Comparing methods with experiment: volume

### Mg3Ir (P63/mmc)
| source | value | notes |
|---|---|---|
| r2SCAN meta-GGA | 18.4 Å³/atom | calculated |
| DFT (PBEsol) | 18.3 Å³/atom | calculated |
| DFT-LDA | 16.58 Å³/atom | calculated |
| PET-OMat-S (machine-learned potential) | 18.79 Å³/atom | calculated |
| DFT (PBE) | 18.78 Å³/atom | calculated |
| lab | 18.43 Å³/atom | diffraction |

### C14H18Cl2N2 (C2)
| source | value | notes |
|---|---|---|
| r2SCAN+rVV10 | 9.39 Å³/atom | calculated |
| lab | 9.82 Å³/atom | 100 K, diffraction |

### K2ZrGe2O7 (C2/c)
| source | value | notes |
|---|---|---|
| HSE06 hybrid DFT | 14.66 Å³/atom | calculated |
| r2SCAN+rVV10 | 14.22 Å³/atom | calculated |
| DFT-LDA | 13.77 Å³/atom | calculated |
| r2SCAN meta-GGA | 14.48 Å³/atom | calculated |
| lab | 14.42 Å³/atom | diffraction |

### Ca2Ta2O7 (Fd-3m)
| source | value | notes |
|---|---|---|
| PBE0 | 12.9 Å³/atom | calculated |
| DFT (PBE) | 13.27 Å³/atom | calculated |
| HSEsol | 12.63 Å³/atom | calculated |
| MACE-MPA-0 (machine-learned potential) | 13.37 Å³/atom | calculated |
| DFT (PBEsol) | 12.84 Å³/atom | calculated |
| lab | 12.67 Å³/atom | diffraction |

### C3H5N5O6 (P-1)
| source | value | notes |
|---|---|---|
| r2SCAN+rVV10 | 9.39 Å³/atom | calculated |
| lab | 9.84 Å³/atom | 173 K, diffraction |

### Tl6TeO12 (R-3)
| source | value | notes |
|---|---|---|
| r2SCAN meta-GGA | 13.64 Å³/atom | calculated |
| r2SCAN+rVV10 | 13.48 Å³/atom | calculated |
| r2SCANh | 13.43 Å³/atom | calculated |
| lab | 13.32 Å³/atom | diffraction |

### K2YF5 (Pnma)
| source | value | notes |
|---|---|---|
| r2SCAN meta-GGA | 15.93 Å³/atom | calculated |
| lab | 16.20 Å³/atom | 293 K, diffraction |

### C12H12CrO6 (R3)
| source | value | notes |
|---|---|---|
| r2SCAN+rVV10 | 9.5 Å³/atom | calculated |
| DFT-LDA | 8.989 Å³/atom | calculated |
| rVV10 | 9.642 Å³/atom | calculated |
| PET-OMAD-S+D3(BJ) (machine-learned potential) | 9.764 Å³/atom | calculated |
| r2SCAN+D3(BJ) | 9.644 Å³/atom | calculated |
| lab | 10.30 Å³/atom | 293 K, diffraction |

### Ba(NH3)2(BH4)2 (Pnc2)
| source | value | notes |
|---|---|---|
| r2SCAN+rVV10 | 9.54 Å³/atom | calculated |
| lab | 10.42 Å³/atom | 248 K, diffraction |

### Mo4O11 (P21/c)
| source | value | notes |
|---|---|---|
| r2SCAN meta-GGA | 14.96 Å³/atom | calculated |
| lab | 14.87 Å³/atom | diffraction |

### C4H14Cl2CoN2O6 (P21/c)
| source | value | notes |
|---|---|---|
| DFT (PBEsol) | 9.931 Å³/atom | calculated |
| HSE06 hybrid DFT | 10.95 Å³/atom | calculated |
| HISS | 10.76 Å³/atom | calculated |
| PET-OMat-S (machine-learned potential) | 10.9 Å³/atom | calculated |
| r2SCAN meta-GGA | 10.07 Å³/atom | calculated |
| lab | 10.00 Å³/atom | 120 K, diffraction |
| lab | 9.65 Å³/atom | 293 K, diffraction |

### C30H20OS (P-1)
| source | value | notes |
|---|---|---|
| rVV10 | 10.04 Å³/atom | calculated |
| lab | 10.65 Å³/atom | 298 K, diffraction |

### Ba(BrO3)2 (C2/c)
| source | value | notes |
|---|---|---|
| r2SCAN meta-GGA | 18.17 Å³/atom | calculated |
| HSE06 hybrid DFT | 18.83 Å³/atom | calculated |
| DFT (PBE) | 19.4 Å³/atom | calculated |
| PBE0 | 18.75 Å³/atom | calculated |
| DFT (PBEsol) | 17.84 Å³/atom | calculated |
| lab | 17.99 Å³/atom | diffraction |

### alpha-LiAlH4
| source | value | notes |
|---|---|---|
| r2SCAN meta-GGA | 11.22 Å³/atom | calculated |
| r2SCANh | 11.21 Å³/atom | calculated |
| r2SCAN+rVV10 | 10.96 Å³/atom | calculated |
| HSE06 hybrid DFT | 11.28 Å³/atom | calculated |
| lab | 11.47 Å³/atom | diffraction |

### BaFeO3 (R3m)
| source | value | notes |
|---|---|---|
| PBE+U | 13.52 Å³/atom | calculated |
| r2SCAN+U | 13.18 Å³/atom | calculated |
| r2SCAN meta-GGA | 13.01 Å³/atom | calculated |
| lab | 13.08 Å³/atom | 293 K, diffraction |

### BaN2 (C2/c)
| source | value | notes |
|---|---|---|
| DFT (PBEsol) | 17.75 Å³/atom | calculated |
| r2SCAN+D3 | 18.2 Å³/atom | calculated |
| r2SCAN meta-GGA | 18.47 Å³/atom | calculated |
| SevenNet-0 (machine-learned potential) | 19.32 Å³/atom | calculated |
| HSE06 hybrid DFT | 18.5 Å³/atom | calculated |
| lab | 18.37 Å³/atom | 295 K, diffraction |
| lab | 18.39 Å³/atom | 295 K, diffraction |